Simulation summary

ScMoO4 [No. 2], nonmagnetic calculation
functional: r²SCAN+rVV10
ΔH_f: -2.87 eV atom⁻¹

LuScO3 [P63cm]
functional: Boltzmann equation in r²SCAN
wave-like tunneling fraction of the lattice thermal conductivity at 300 K from the Boltzmann transport equation with r2SCAN: 7.40 %
ratio of maximum to minimum directional lattice thermal conductivity at 300 K from the Boltzmann transport equation with the r2SCAN functional: 1.17
300 K lattice thermal conductivity (LTC) in the lowest-κ direction from r2SCAN Boltzmann transport calculations: 8.13 W/m-K
average relative linewidth ⟨Γ/ω⟩ at 300 K from the r2SCAN phonon Boltzmann equation: 1.99 %
orientationally averaged κ_lat at 300 K from r2SCAN: 9 W/m-K
observed: LuScO3 (cubic sesquioxide, Ia-3): thermal conductivity = 3.9 W/(m K) (single crystal, undoped)

GaAlAsP [I212121]
functional: r²SCAN
net magnetization: 0.00 Bohr magnetons per atom

barium tetragermanate [No. 188]
functional: r²SCAN
shear modulus: 53 GPa
modulus of elasticity in tension: 139 GPa

Ruddlesden-Popper SrSm2Al2O7
functional: r²SCAN, of the electrons alone, at long wavelengths
optical birefringence: 0.007
refractive index n: 1.983

β-La2WO6 [No. 19]
functional: r²SCAN
shear modulus: 47 GPa
modulus of elasticity in tension: 126 GPa

t-aluminum fluoride
functional: r²SCAN
cell volume per atom: 11.7 Å3/atom
observed: volume = 11.63 Å³/atom (diffraction)

Lu3CuGeSe7 [No. 173], temperature: 300, mass of: Lu, mass: 88.9
functional: Boltzmann equation in r²SCAN+rVV10, with Lu's mass set to 88.9
wave-like tunneling fraction of the lattice thermal conductivity at 300 K from the Boltzmann transport equation in r2SCAN with the mass of one element altered: 23.17 %
four-phonon contribution to the total scattering rate of heat-carrying phonons at 300 K with one element's mass modified (BTE, r2SCAN): 11.3 %
Λ_50 at 300 K (phonon BTE, r2SCAN, mass of one element changed): 17.7 nm
a-axis lattice thermal conductivity κ_lat at 300 K with mass substitution on one element (r2SCAN, phonon BTE): 1.09 W/m-K
b-axis lattice thermal conductivity at 300 K (BTE, r2SCAN) with the atomic mass of one element changed: 1.09 W/m-K
c-axis lattice thermal conductivity at 300 K from the Boltzmann transport equation in r2SCAN with the atomic mass of one element altered: 1.17 W/m-K

silicon monoselenide [No. 36]
functional: r²SCAN's bands fitted to HSE06's (with spin-orbit coupling)
input bandgap (HSE06+SOC): 0.90 eV

Zn2SnSe4 [I-42m]
functional: an optimally tuned hybrid (PBE-based, with a spin-orbit correction)
computed difference between the minimum direct gap and the fundamental gap with the optimally tuned hybrid functional: 0.00 eV

ordered HgSn0.5Si0.5P2 [No. 82], temperature: 300, mass of: Hg, mass: 24.3
functional: Boltzmann equation in r²SCAN, with Hg's mass set to 24.3
r2SCAN Boltzmann-transport lattice thermal conductivity κ_lat at 300 K, averaged over x, y and z, with the mass of one element artificially changed: 7.18 W/m-K
largest eigenvalue of κ_lat (r2SCAN, phonon BTE, T = 300 K, one element's mass altered): 7.32 W/m-K
minimum over directions of the lattice thermal conductivity κ_l at 300 K from r2SCAN Boltzmann transport with mass substitution on one element: 6.90 W/m-K
ratio of κ_ph along the most conductive direction to that along the least conductive at 300 K with one element assigned a different mass (Boltzmann transport, r²SCAN meta-GGA): 1.06
direction-averaged κ_L at 300 K without isotope scattering (r2SCAN phonon BTE, modified atomic mass for one element): 7.27 W/m-K
average phonon linewidth-to-frequency ratio at 300 K from the r2SCAN Boltzmann transport equation with the mass of one element modified: 2.22 %

LaAuIn2 [No. 139]
functional: r²SCAN
shear modulus: 21 GPa
modulus of elasticity in tension: 57 GPa

Ca6ZrSe8 [No. 225]
functional: r²SCAN
ΔH_f: -2.17 eV atom⁻¹

Pd2MnIn [Fm-3m]
functional: r²SCAN, for the best-conducting or the mean polarisation
remark: above a zero of ε1 at 2.54 eV that is too damped to count
lowest plasmon resonance energy (max-conductivity or avg. polarization): 11.89 eV

L12 Fe3Ga [No. 221]
functional: r²SCAN+DMFT at 600 K with a fixed double counting, paramagnetic, from the conductivity under 0.5 eV
plasma energy ħω_p from σ_1(ω) below 0.5 eV in dynamical mean-field theory: 4.63 eV

PdPtTe3 [No. 166]
functional: rev-vdW-DF2
net magnetization: 0.00 Bohr magnetons per atom

LiAgAl2Se4 [No. 82], temperature: 300, mass of: Li, mass: 107.9
functional: Boltzmann equation in r²SCAN, with Li's mass set to 107.9
wave-like tunneling fraction of the lattice thermal conductivity at 300 K from the Boltzmann transport equation in r2SCAN with the mass of one element altered: 4.74 %
four-phonon contribution to the total scattering rate of heat-carrying phonons at 300 K with one element's mass modified (BTE, r2SCAN): 20.5 %
Λ_50 at 300 K (phonon BTE, r2SCAN, mass of one element changed): 94.9 nm
a-axis lattice thermal conductivity κ_lat at 300 K with mass substitution on one element (r2SCAN, phonon BTE): 2.15 W/m-K
b-axis lattice thermal conductivity at 300 K (BTE, r2SCAN) with the atomic mass of one element changed: 2.15 W/m-K
c-axis lattice thermal conductivity at 300 K from the Boltzmann transport equation in r2SCAN with the atomic mass of one element altered: 1.94 W/m-K

CsYTe4 [No. 125]
functional: r²SCAN+rVV10
phonon thermal conductivity κ_ph in the direction where it is highest, from the Boltzmann equation with r2SCAN at 300 K: 1.45 W/m-K

sodium antimony disulfide [No. 12]
functional: DD-r²SCANH with spin-orbit coupling
offset of the lowest direct gap above the band gap computed with DD-r²SCANH: 0.00 eV

Sr2Ga2I [No. 194]
functional: rev-vdW-DF2
cell volume per atom: 30.4 Å3/atom

Ca2V3O8 [No. 12]
functional: Boltzmann equation in r²SCAN+U
remark: without scattering by spins
lattice thermal conductivity anisotropy κ_max/κ_min at 300 K (r2SCAN+U): 1.16
smallest principal value of the r2SCAN+U lattice thermal conductivity tensor at 300 K: 5.49 W/m-K
orientation-averaged phonon thermal conductivity at T = 300 K from r²SCAN+U Boltzmann transport calculations: 5.79 W/m-K

CaTa2O6 [Pnma]
functional: HSE06
remark: without LO-TO splitting
ω_max(Γ): 922 cm-1

Au3GeP7 [No. 11]
functional: Boltzmann equation in the hybrid HSE06
remark: without scattering by electrons; metallic, and in good metals electrons carry most of the heat; the lattice part leaves out scattering by electrons, so may be too high
κ_L,max/κ_L,min (HSE06, 300 K): 1.5
lowest principal lattice thermal conductivity κ_lat at T = 300 K with the HSE06 hybrid functional: 1.34 W/m-K
average lattice thermal conductivity at 300 K from the Boltzmann transport equation (HSE06): 1.59 W/m-K

aragonite-type lanthanum borate, (011) facet
functional: r²SCAN+rVV10
γ_surf: 1.14 J/m²